Simulation summary

CsTi2Cl9 (R3m), no spin
functional: PBE
calculated min. direct gap: 2.55 eV

CoVO4 (C2/m)
functional: r²SCAN+U+rVV10
calculated min. direct gap: 2.16 eV

La3Ti2N5I2 (P4mm)
functional: r²SCANh
calculated min. direct gap: 0.49 eV
mass density: 5.88 g/cm³
energy relative to the most stable decomposition products: 370 meV atom⁻¹

MgFeGaTe4 (Pm)
functional: HSE06
calculated min. direct gap: 1.19 eV

Rb2NaVO4 (I-4)
functional: HSE06
calculated min. direct gap: 5.63 eV

SrLa2FeCrO7 (P42nm)
functional: r²SCAN+U
calculated min. direct gap: 2.44 eV

Tl2PbMo2O8 (R-3m)
functional: HSE06
calculated min. direct gap: 4.37 eV

Li4CuNCl2 (Immm)
functional: HSE06
calculated min. direct gap: 2.53 eV
mass density: 2.34 g/cm³
energy relative to the most stable decomposition products: 13 meV atom⁻¹

tetragonal double perovskite Sr2CdWO6
functional: PBE0
calculated min. direct gap: 5.48 eV
mass density: 6.92 g/cm³

Ca3WO6 (R3)
functional: HSE06
calculated min. direct gap: 5.08 eV

CsInCl3 (Fm-3m)
functional: HSE06
calculated min. direct gap: 2.67 eV
expt.: CsInCl3 (charge-ordered distorted double perovskite, I4/m): optical gap = 3.0 eV (300 K, optical absorbance)

Sr2TiSnO6 (I4/m)
functional: r²SCANh
calculated min. direct gap: 4.58 eV
calculated electronic band gap Eg with SOC included: 4.56 eV
mass density: 5.83 g/cm³
energy relative to the most stable decomposition products: 7 meV atom⁻¹

NaGa3Te5 (P1)
functional: HSEsol
calculated min. direct gap: 1.85 eV
mass density: 5.05 g/cm³

Tl3TaSe4 (I-43m)
functional: HSEsol
calculated min. direct gap: 2.70 eV
mass density: 7.64 g/cm³
energy relative to the most stable decomposition products: -27 meV atom⁻¹

NiSeO4 (Cmcm)
functional: HSE06
calculated min. direct gap: 4.74 eV

Lu2ZnHfO6 (Pna21)
functional: r²SCANh
calculated min. direct gap: 5.08 eV
calculated electronic band gap Eg with SOC included: 5.04 eV
mass density: 9.29 g/cm³
energy relative to the most stable decomposition products: 27 meV atom⁻¹

BaCuScSe3 (Cmcm)
functional: HSE06
calculated min. direct gap: 1.74 eV

Si2B2O7 (C2)
functional: r2SCAN
calculated min. direct gap: 7.12 eV

CaCO3 (P321)
functional: HSE06
calculated min. direct gap: 7.45 eV
mass density: 2.67 g/cm³
energy relative to the most stable decomposition products: 7 meV atom⁻¹
expt.: CaCO3 (trigonal (marble), R-3c): density = 2.71 g/cm³

KBaRuO4 (C2/m)
functional: r2SCAN
calculated min. direct gap: 0.40 eV

PdVO3(SO4) (P21)
functional: r²SCAN+rVV10
calculated min. direct gap: 1.11 eV

Cu3AlS3 (P-31m)
functional: HSE06
calculated min. direct gap: 1.41 eV
mass density: 4.73 g/cm³
energy relative to the most stable decomposition products: 185 meV atom⁻¹

SrPbI2F2 (P4/nmm)
functional: HSE06+D3
calculated min. direct gap: 3.06 eV
mass density: 6.43 g/cm³
energy relative to the most stable decomposition products: 93 meV atom⁻¹

Li2Ag2Bi2NiO8 (P2/m)
functional: r²SCAN+U
calculated min. direct gap: 0.33 eV

tetragonal KN3 (I4/mcm)
functional: HSE06
calculated min. direct gap: 5.57 eV

CsDyMg2S4 (R-3m)
functional: HSE06
remark: 4f levels left out
calculated min. direct gap: 3.29 eV

Mg3BN3 (P63/mmc)
functional: HSE06
calculated min. direct gap: 2.53 eV

SrSiO3 (P-1)
functional: r2SCAN
calculated min. direct gap: 5.15 eV

LuTaO4 (I41/a)
functional: HSE06+D3
calculated min. direct gap: 6.24 eV
mass density: 10.03 g/cm³
energy relative to the most stable decomposition products: 19 meV atom⁻¹
expt.: LuTaO4 (phase not stated): density = 9.75 g/cm³

CsSbTe3 (P21/c)
functional: HSE06
calculated min. direct gap: 0.94 eV

CuVI3 (R-3c)
functional: PBE
calculated min. direct gap: 0.52 eV

BaMgCdAs2 (I-4m2)
functional: HSE06
calculated min. direct gap: 1.02 eV